MACE-MPA-0 (machine-learned potential) gives TiMnIrPt (#47) a bulk modulus of 220 GPa. r2SCAN+rVV10 gives Nb4Mn (#87) a volume of 16.4 Å³/atom. PET-OMAD-S (machine-learned potential) gives BAlPSb (P-4m2) a volume of 18.9 Å³/atom. rev-vdW-DF2 predicts that Au2CoSn (#216) has a density of states within about 0.2 eV of the Fermi level of 0.864 states/eV per atom, a mean Fermi velocity of 3.513 10⁵ m/s, a spin polarisation near the Fermi level of -51.37 % and a largest spin moment on one atom of 1.242 μB. r2SCAN+D3(BJ) gives ZrSn2S4Se2 (#8) a volume of 24.3 Å³/atom. HSE06+D3(BJ) gives C5H5BrNO4Re (P-1) (at 1 GPa) a calculated smallest direct gap of 4.226 eV. r2SCAN predicts that Fe5Si (P-62m) (+1% biaxial strain in the (0001) plane, other dimensions held) (remark: doubtful) has an energy relative to the unstrained cell of 2.377 meV/atom and a mean in-plane stress, positive in tension of 3.183 GPa. GFN1-xTB (tight binding) gives B4As3N (#215) a calculated band gap of 1.42 eV. rev-vdW-DF2 predicts that FeGa2S4 (P-3m1) (spins alternating (0001) planes) has a volume of 19.8 Å³/atom. In the lab, FeGa2S4 (P-3m1) shows a volume of 19.91 Å³/atom (diffraction). MACE-MPA-0 (machine-learned potential) gives CeMnNiGe2 (#119) a bulk modulus of 85 GPa. PET-OMAD-S (machine-learned potential) predicts that CaMgV2O7 (#5) has a bulk modulus of 83 GPa. PBEsol gives Cs2YScO4 (P-3m1) a formation energy of -2.70 eV/atom. TASK predicts that C4H8N10O8 (#2) (under 6 GPa) (remark: doubtful) has a hole mass (harmonic mean over directions) of 3.283 m_e. r2SCAN+rVV10 predicts that LuCr2AlO6 (#146) (lattice parameters set to ScCr2AlO6 values) has a net magnetic moment of 0.60 μB/atom. v2-sregTM predicts that C3Si7 (Cm) (+0.8% biaxial strain in the (001) plane) has a calculated band gap of 0.00 eV. SevenNet-l3i5 (machine-learned potential) gives NbNi2 (#194) a volume of 13.0 Å³/atom. r2SCAN gives L12 CoPt3 (+1% strain along [001], no Poisson relaxation) a net magnetic moment of 0.76 μB/atom. When unstrained Co0.25Pt0.75 (Pm-3m) is measured, the saturation moment per atom is 0.61 μB. PBEsol predicts that Cu2ZnHfS4 (I-4) (remark: doubtful) has a hole mass (harmonic mean over directions) of 0.813 m_e. WC gives MgCd2Te3 (#21) (C222-ordered, unlike-pair fraction 13%) (remark: doubtful: it includes the strain energy of another functional's geometry) an energy relative to the C2 order of -1.452 meV/atom. vdW-DF3-opt1 predicts that SnPtS3Te (#156) (-1.6% strain applied along the [11-20] axis) has a density of states within about 0.2 eV of the Fermi level of 0.280 states/eV per atom. r2SCAN+rVV10 gives Mg2MnCl6 (#12) (ferromagnetic (110) sheets with alternating magnetization) a volume of 22.0 Å³/atom. r2SCAN predicts that CoNi3Cu4 (#139) (under 15 GPa) has a net magnetic moment of 0.35 μB/atom. PET-OMat-S (machine-learned potential) predicts that RuNi2Ge4 (#166) has a bulk modulus of 133 GPa. PET-MAD-S 1.6 (machine-learned potential) predicts that Ga5N2PSb2 (R3m) has an elastic constant C44 of 31.90 GPa, a Poisson's ratio (Hill average) of 0.344, a longitudinal speed of sound in a polycrystal of 4.394 km/s, a transverse speed of sound in a polycrystal of 2.142 km/s and an elastic Debye temperature of 266.3 K.